According to DFT-LDA, AuAsS2 [Cm] (remark: doubtful: it relaxed to a cell whose proportions differ from the given one's by over 8%) has an average band velocity magnitude at EF of 3.540 10⁵ m/s.
According to HSE12, CuSnBi [F-43m] (at 3 GPa) has a calculated energy gap of 0.00 eV.
At the DFT (r2SCAN) level, Li3NbV2Co3Al3 [Imm2] shows an E_f of -0.26 eV per atom.
According to PET-OMAD-S (machine-learned potential), hcp Rh [P63/mmc] (at 12 GPa) has a cell volume per atom of 13.0 Å^3/atom. When Rh (Fm-3m) at ambient pressure is measured, the volume is 13.75 Å³/atom (diffraction).
At the SCAN0 level, Bi2Sb2SeSTe4 [P2/m] shows a calculated energy gap of 1.03 eV.
At the DFT-LDA level, MgBe2F6 [P-31m] (remark: doubtful) shows a directionally averaged hole effective mass (harmonic mean) of 6.275 m₀.
At the vdW-DF2 level, BaSr2CaS4 [Cmmm] shows an energy of mixing ΔE_mix (reference states: BaSr3S4 and BaCa3S4, both in space group Cmmm) of -5.021 meV per atom.
According to DFT (PBEsol), CsCl-type rhodium aluminide has an electronic density of states near the Fermi level (within about 0.2 eV) of 0.274 states/eV per atom, an average band velocity magnitude at EF of 4.911 10⁵ m/s, a Hill-averaged shear modulus GH of 100.2 GPa, a Hill-averaged Young's modulus of 259.8 GPa, an elastic stiffness constant C11 of 314.9 GPa and an elastic stiffness constant C12 of 162.0 GPa.
According to DFT (PBEsol), Ga2Al2P3N [P3m1] has an E_f of -0.39 eV per atom.
According to hybrid DFT (HSE06), LaHfNi2Ge2 [P-3m1] (on the lattice of LaTiNi2Ge2) has a calculated energy gap of 0.00 eV.
According to r2SCAN+D4, KInO2 [P63/mmc] has an E_f of -1.85 eV per atom.
At the DFT (r2SCAN) level, Mg2AlGaAs2O2 [Pc] shows an orientationally averaged electronic relative permittivity εr,∞ of 6.829 and a n_avg (long-wavelength limit, mean over directions) of 2.613.
According to DFT-LDA, BaCu2 [Fd-3m] has a lowest zone-centre optic mode frequency (negative when imaginary) of -49.19 cm^-1.
According to hybrid DFT (HSE06), Pb4SSe3 [R-3m] has a calculated smallest direct gap of 0.785 eV.
According to M05-2X, CaAgAs [F-43m] (on the lattice of CaAgSb) has a calculated smallest direct gap of 2.124 eV.
According to DFT (PBEsol), Ag2CuTaTe4 [P-42m] (at 6 GPa) has a cell volume per atom of 24.8 Å^3/atom.
At the DFT (r2SCAN) level, Sc4InGaC2 [P-6m2] shows an electronic density of states near the Fermi level (within about 0.2 eV) of 0.454 states/eV per atom.
According to PET-OMat-S (machine-learned potential), MgCu2SiSe4 [I-42m] has a cell volume per atom of 22.5 Å^3/atom. In experiments on MgCu2SiSe4 (Pmn21), the volume is 21.98 Å³/atom (293 K, diffraction).
According to hybrid DFT (HSE06), Y3SeS2 [P-3m1] has an electronic density of states near the Fermi level (within about 0.2 eV) of 0.424 states/eV per atom.
According to PET-OMat-S (machine-learned potential), OsGaAl [I4mm] has an E_f of -0.36 eV per atom.
According to DFT-LDA, TiMoC [Pmn21] has a cell volume per atom of 12.0 Å^3/atom.
At the LAK level, Mg3ZnO4 [P-6m2] (-0.75% biaxial strain in the (0001) plane) shows a cell volume per atom of 11.1 Å^3/atom.
At the DFT (PBEsol) level, Hf4ZnN2S [P-6m2] shows an E_f of -1.37 eV per atom.
According to r2SCAN+SOC, Ti3V3Al2C4 [P-3m1] (on the lattice of Ti3Ta3Al2C4) has a calculated energy gap of 0.00 eV.
At the TM level, HP-LaPdSn (+4.5% uniaxial strain along [11-20], other dimensions held) shows an electronic density of states near the Fermi level (within about 0.2 eV) of 0.316 states/eV per atom.
According to DFT (PBEsol), KTl2InBr4 [P2/m] has a bulk modulus K of 19 GPa.
According to DFT (r2SCAN), ZrWIr6 [P-6m2] has a cell volume per atom of 14.9 Å^3/atom.
At the r2SCAN+D3(BJ) level, KB3S5 [P1] (-2.4% uniaxial strain along [010]) shows a cell volume per atom of 19.8 Å^3/atom.
According to DFT-LDA, Ta2O3 [C2/c] has an electronic density of states near the Fermi level (within about 0.2 eV) of 0.227 states/eV per atom.
According to SevenNet-l3i5 (machine-learned potential), MgTi2Ir3 [P4/mmm] has an elastic stiffness constant C44 of 81.87 GPa, a Poisson's ratio (Hill) of 0.352, a polycrystalline longitudinal elastic wave velocity vl of 4.620 km s⁻¹, a transverse acoustic velocity vT in polycrystalline form of 2.205 km s⁻¹ and a Debye characteristic temperature from elastic data of 296.7 K.
At the DFT (PBEsol) level, NbRuFe4 [F-43m] shows a cell volume per atom of 12.0 Å^3/atom.
At the DFT (r2SCAN) level, MgLaPtGe2 [I-4m2] shows an elastic stiffness constant C33 of 169.2 GPa, an elastic stiffness constant C44 of 66.31 GPa, a Poisson's ratio (Hill) of 0.259, a polycrystalline longitudinal elastic wave velocity vl of 4.592 km s⁻¹, a transverse acoustic velocity vT in polycrystalline form of 2.618 km s⁻¹ and a Debye characteristic temperature from elastic data of 318.8 K.